Computed values

DFT (LDA) predicts that BiI (space group Pm-3m) has a volume of 31 Å³ per atom. Experimentally, BiI (C2/m) has a volume of 39.78 Å³/atom (diffraction).
rVV10 gives C17H22B10 (space group P-1) (at p = 1 GPa) a volume of 8 Å³ per atom. When C17H22B10 (P-1) at ambient pressure is measured, the volume is 9.63 Å³/atom (293 K, diffraction).
DFT (LDA) predicts that SrSnS3 (space group Pm-3m) (at p = 12 GPa) has a volume of 21 Å³ per atom.
DFT (LDA) gives inverse perovskite Sr3GeO (space group Pnma) a volume of 24 Å³ per atom. Measurements on it find a volume of 25.73 Å³/atom (diffraction).
DFT-r2SCAN predicts that TlC4O2F2 (space group P-1) has a volume of 13 Å³ per atom. Experiment gives TlC4O2F2 (P-1) a volume of 13.59 Å³/atom (293 K, diffraction).
MACE-MPA-0 (machine-learned potential) predicts that LaAu2GeSb (space group P4/nmm) has a volume of 24 Å³ per atom.
r²SCAN+D3(BJ) predicts that C4H12Br6O4Ta2 (space group P-1) (at p = 0.5 GPa) has a volume of 14 Å³ per atom. When C4H12Br6O4Ta2 (P-1) at ambient pressure is measured, the volume is 14.38 Å³/atom (100 K, diffraction).
PET-MAD-S 1.6 (machine-learned potential) predicts that Ga2Al2NAs3 (space group P-4m2) (+0.75% (001) biaxial strain) has a volume of 20 Å³ per atom.
DFT-PBEsol gives Au5AsS4 (space group P-1) a volume of 19 Å³ per atom.
DFT-HSE06 predicts that RbNa2P (space group Pmmn) has a volume of 30 Å³ per atom.
DFT-PBEsol predicts that CaHgGe (space group P63/mmc) has a volume of 24 Å³ per atom.
DFT (LDA) predicts that Ca2PdH4 (space group I4/mmm) has a volume of 11 Å³ per atom.
DFT-r2SCAN predicts that ScPb2TaO6 (space group I4/m) (at p = 6 GPa) has a volume of 13 Å³ per atom.
DFT-PBEsol predicts that Zr2NiSbP (space group P63/mmc) (+3.6% (0001) biaxial strain) has a volume of 18 Å³ per atom.
DFT-PBEsol predicts that Lu3HfN4 (space group Cmmm) has a volume of 12 Å³ per atom.
MACE-MPA-0 (machine-learned potential) predicts that SnCdSSe (space group P2/m) has a volume of 24 Å³ per atom.
MACE-MPA-0 (machine-learned potential) gives Si7Ge2Sn5 (space group R3m) (at p = 2 GPa) a volume of 25 Å³ per atom.
SOGGA predicts that NiPtAgCuRu4 (space group Pmm2) has a volume of 13 Å³ per atom.
DFT-r2SCAN predicts that Ca2PtO4 (space group Cmmm) has a volume of 15 Å³ per atom.
DFT-HSE06 predicts that CuInSnTeSe3 (space group P1) (+1.2% [010] uniaxial strain) has a volume of 29 Å³ per atom.
PET-MAD-S 1.6 (machine-learned potential) predicts that PbAg2SnS4 (space group I222) (relaxed from I222 variant 1) has a volume of 24 Å³ per atom.
optPBE-vdW gives MoCo4Al5 (space group P4/mmm) (+1.2% (001) biaxial strain) a volume of 13 Å³ per atom.
PET-MAD-S 1.6 (machine-learned potential) predicts that NaHgTe (space group C2/m) (remark: doubtful: it relaxed to a cell whose proportions differ from the given one's by over 8%) has a volume of 34 Å³ per atom.
DFT-PBEsol gives SrPdTl (space group P-62m) a volume of 25 Å³ per atom.